Calculated properties

With PBE+D3(BJ), we obtain for In3GaSe3S (P3m1, no. 156) a calculated largest gap near E_F of 0.409 eV and a calculated E_gap (HOMO-LUMO) of 0.409 eV. Calculations on substitutional Hf on the Zr site (Hf_Zr) in rutile-type zirconium oxide (sublattice concentration 1/8) with HSE06@PBE yield a calculated largest gap near E_F of 5.638 eV and a calculated E_gap (HOMO-LUMO) of 5.638 eV. In experiments on ZrO2 (phase not stated), the band gap is 5.8 eV (gate oxide). With DFT-r2SCAN, we obtain for LuScSi2O7 (C2, no. 5) a calculated largest gap near E_F of 5.273 eV and a calculated E_gap (HOMO-LUMO) of 5.273 eV. With r2SCANh, we obtain for neutral interstitial Ar (Ar_i) in potassium bismuth disulfide (R-3m, no. 166) (supercell of 28 atoms) a calculated largest gap near E_F of 2.403 eV and a calculated E_gap (HOMO-LUMO) of 2.403 eV. In the lab, undoped KBiS2 (R-3m) shows a band gap of 1.55 eV (powder, diffuse reflectance). Calculations on substitutional F on the O site (F_O) in Sr2GaVO6 (Fm-3m, no. 225) (sublattice concentration 1/24) with HSEsol yield a calculated largest gap near E_F of 2.263 eV, a calculated E_gap (HOMO-LUMO) of 0.000 eV, a total magnetization of the cell of 1 μ_B and a maximum site-projected spin moment of 0.288 μ_B. Calculations on SnPbO2 (P4/nmm, no. 129) with DFT-HSE06 yield a calculated largest gap near E_F of 1.135 eV and a calculated E_gap (HOMO-LUMO) of 1.135 eV. With HSE06@PBE, we obtain for neutral interstitial O (O_i) in hexagonal trilithium antimonide (supercell of 24 atoms) a calculated largest gap near E_F of 0.938 eV and a calculated E_gap (HOMO-LUMO) of 0.938 eV. When Li3Sb (hexagonal, P63/mmc) is measured, the band gap is 1.0 eV (n-type photocathode). With PBE0@PBE, we obtain for a neutral O vacancy defect (Vac_O) (next to 1 Ge) in Hf2GeSiO8 (I-4, no. 82) (supercell of 24 atoms) a calculated largest gap near E_F of 5.194 eV and a calculated E_gap (HOMO-LUMO) of 5.194 eV. Calculations on a neutral Rb interstitial (Rb_i) in RbMg2AsSe (I-4m2, no. 119) (25-atom supercell, -1% in-plane biaxial strain, (001)-oriented in the ordered crystal's frame) with DFT-HSE06 yield a calculated largest gap near E_F of 1.147 eV and a calculated E_gap (HOMO-LUMO) of 0.000 eV. With HSE06@PBE, we obtain for substitutional Li on the Na site (Li_Na) in ilmenite sodium bismuthate(V) (R-3, no. 148) (sublattice concentration 1/6) a calculated largest gap near E_F of 2.283 eV and a calculated E_gap (HOMO-LUMO) of 2.283 eV. In experiments on undoped NaBiO3 (R-3), the band gap is 2.6 eV. Calculations on HfZr2TiO8 (I-4, no. 82) with DFT-PBE yield a calculated largest gap near E_F of 3.340 eV and a calculated E_gap (HOMO-LUMO) of 3.340 eV. With DFT-PBE, we obtain for substitutional Ti on the Ta site (Ti_Ta) (site 2 of 2) in NaLiTa2O6 (R3, no. 146) (sublattice concentration 1/8) a calculated largest gap near E_F of 3.022 eV and a calculated E_gap (HOMO-LUMO) of 0.000 eV.